Within GGA-PBEsol, Pt₃CoSi₄ (space group P2₁/m, No. 11) (biaxially strained by +1% in the (010) plane) is found to have a cell volume per atom of 14.1 A^3/atom.
Within GGA-PBEsol, Ti₂N₂O (space group Cmc2₁, No. 36) is found to have a cell volume per atom of 16.2 A^3/atom.
Within GGA-PBE, MnCoFe6 (space group R-3m) is found to have an electronic density of states near the Fermi level (within about 0.2 eV) of 0.870 states/eV per atom, a spin polarization P close to the Fermi level of 36.77 % and a largest local spin magnetic moment μ_spin of 2.420 Bohr magnetons.
Within PET-OMAD-S+D3(BJ) (machine-learned potential), Al₄N₃F₃ (space group C2, No. 5) (biaxially strained by +2% in the (001) plane) is found to have a cell volume per atom of 9.8 A^3/atom.
NaLaPd₁₀ (space group P6/mmm, No. 191) was studied in GGA-PBEsol, where its calculated electronic band gap equals 0.00 eV.
Within GGA-PBEsol, KW2O4 (space group Fd-3m) (at 3 GPa) is found to have an electronic density of states near the Fermi level (within about 0.4 eV) of 1.084 states/eV per atom.
Li2AsPS6 (space group Cm) (+2% biaxial strain in the (100) plane) was studied in GGA-PBE, where its conduction-band effective mass equals 2.17 m₀.
Within GGA-PBEsol, La₂MnAlS₆ (space group P4/mmm, No. 123) is found to have a calculated electronic band gap of 0.00 eV.
Hf2TaNbC4 (space group I4/mmm) was studied in MS2, where its electronic density of states near the Fermi level (within about 0.4 eV) equals 0.274 states/eV per atom.
β1-trinickel silicide was studied in revTPSS, where its cell volume per atom equals 10.3 A^3/atom.
Within EAM (force field), PdPt₂Ni (space group Pmmm, No. 47) (remark: without LO-TO splitting) is found to have a highest Γ-point phonon frequency of 218 cm^-1.
MnFe₂Co₂ (space group Fmmm, No. 69) (biaxially strained by +2.25% in the (001) plane) was studied in MEAM (force field) (remark: doubtful: it relaxed to a cell whose proportions differ from the given one's by over 8%), where its cell volume per atom equals 11.8 A^3/atom.
Within SevenNet-0 (machine-learned potential), BaCaRu2O6 (space group Amm2) is found to have an E_f of -1.73 eV/atom.
In the lab, LaOF (R-3m) shows a volume of 15.96 Å³/atom (diffraction). LaOF (space group F-43m) was studied in r2SCAN+rVV10, where its cell volume per atom equals 15.6 A^3/atom.
Within r²SCAN, CrB-type CaSi (space group Cmcm) (remark: doubtful) is found to have an average Fermi velocity of 3.679 10⁵ m/s.
Rb₂LiInCl₆ (space group P4/mmm, No. 123) was studied in GGA-PBEsol, where its ρ equals 3.111 g/cm3, its nearest-neighbor distance averaged over all atoms equals 2.655 angstrom, its lattice constant a equals 5.095 angstrom, its unit-cell parameter c equals 10.39 angstrom and its average Rb-site bond length (4 nearest neighbors) equals 3.289 angstrom.